## Sb2Se2Te in R-3m
r²SCAN+D3(BJ) results
calculated minimum vertical band gap: 0.582 eV

## Al2In2PAsSb2 in Cm
hybrid DFT (HSE06) results
calculated minimum vertical band gap: 0.422 eV

## K2GeCl6 in I4/m, +3% shear strain between [100] and [001]
HISS+SOC results
calculated minimum vertical band gap: 3.939 eV

## wurtzite CdSe
rSCAN results
calculated minimum vertical band gap: 1.046 eV
lab value: band gap = 1.7 eV (300 K)

## ZnSe in P42/mnm
HISS+SOC results
calculated minimum vertical band gap: 2.832 eV
lab value: ZnSe (F-43m): band gap = 2.8 eV (0 K)

## YAl2N3 in Cmc21
hybrid DFT (HSE06) results
calculated minimum vertical band gap: 3.547 eV

## ZrGe2C3 in Imm2
GW (G₀W₀@r²SCAN) results
calculated minimum vertical band gap: 1.289 eV

## Al2S3 in Pbcn
vdW-DF-C09 results
calculated minimum vertical band gap: 2.898 eV
lab value: Al2S3 (α, P61): band gap = 4.1 eV (300 K)

## In2Al2P3As in R3m, +3% biaxial strain in the (0001) plane, other dimensions held
DD-r²SCANH results
calculated minimum vertical band gap: 1.645 eV

## t-LaNbO4, +3% [001] uniaxial strain, lateral dimensions fixed
DFT (r2SCAN) results
calculated minimum vertical band gap: 4.767 eV
lab value: unstrained LaNbO4 (monoclinic fergusonite, C2/c): band gap = 4.35 eV (powder, UV-vis diffuse reflectance)

## Ag2Al2SSe3 in C2
hybrid DFT (HSE06) results
calculated minimum vertical band gap: 2.510 eV

## Sr2SnTe3Se in Ama2
hybrid DFT (HSE06) results
calculated minimum vertical band gap: 2.068 eV

## Li2TlGaTe4 in I-4, ε_[001] = +1%, uniaxial
vdW-DF3-opt1 results
calculated minimum vertical band gap: 1.010 eV

## SrSb2O4 in C2/m
HSE06+D3(BJ) results
calculated minimum vertical band gap: 4.253 eV

## Mg7CdO8 in Pmmm
hybrid DFT (HSE06) results
calculated minimum vertical band gap: 5.224 eV

## GaAl3N4 in P-43m, -0.75% biaxial strain in the (111) plane
B3LYP results
calculated minimum vertical band gap: 5.283 eV
lab value: Al0.75Ga0.25N (alloy, wurtzite, P63mc): band gap = 5.25 eV (film, 300 K, deep-UV photoluminescence)

## zircon-type LuVO4 in I41/amd
hybrid DFT (HSE06) results
calculated minimum vertical band gap: 4.445 eV
lab value: band gap = 3.8 eV (single crystal)

## Ga3AlP3As in Amm2
hybrid DFT (HSE06) results
calculated minimum vertical band gap: 2.196 eV

## GaAl5PAs5 in P3m1, (0001) biaxial strain, ε = -2.4%
evGW0@r²SCAN results
calculated minimum vertical band gap: 2.738 eV

## LiAuP2 in C2/m
sX-LDA results
calculated minimum vertical band gap: 1.837 eV

## kesterite Cu2ZnSnS4
WC results
calculated minimum vertical band gap: 0.176 eV

## BaSr2Pb3S6 in C2/m
hybrid DFT (HSE06) results
calculated minimum vertical band gap: 2.486 eV

## BiRhI6 in C2, ε_[100] = -0.75%, uniaxial
HSE06+D3(BJ) results
calculated minimum vertical band gap: 1.998 eV
strain energy: 0.175 meV atom⁻¹
axial stress under uniaxial loading (tensile positive): -0.214 GPa

## MgZnSSe in Pmm2, at 2 GPa
DFT-LDA results
calculated minimum vertical band gap: 1.949 eV

## CaO2 in Immm, (100) biaxial strain, ε = -0.75%
hybrid DFT (HSE06) results
calculated minimum vertical band gap: 4.627 eV

## Cu2CdSiSe4 in I-42m
LDA (VWN) results
calculated minimum vertical band gap: 0.208 eV

## AuGeAs in R3m, on the lattice of AuSiAs
PBE0 results
calculated minimum vertical band gap: 2.567 eV

## MgBeHg2S4 in I-42m
hybrid DFT (HSE06) results
calculated minimum vertical band gap: 2.119 eV

## Ba2HfZrO6 in Fm-3m
hybrid DFT (HSE06) results
calculated minimum vertical band gap: 4.917 eV

## Ga2BAs3 in P3m1
r²SCAN+D3(BJ)-ATM+SOC results
calculated minimum vertical band gap: 0.260 eV

## Ba2MgTe2F2 in P-4m2
hybrid DFT (HSE06) results
calculated minimum vertical band gap: 3.179 eV

## Cd3Zn2Te5 in R3m, ε_[11-20] = +3%, uniaxial
hybrid DFT (HSE06) results
calculated minimum vertical band gap: 1.491 eV
strain energy: 4.155 meV atom⁻¹
axial stress under uniaxial loading (tensile positive): 1.344 GPa
lab value: Zn0.40Cd0.60Te (alloy, F-43m): band gap = 1.84 eV (film, 4.5 K, exciton photoluminescence plus binding energy)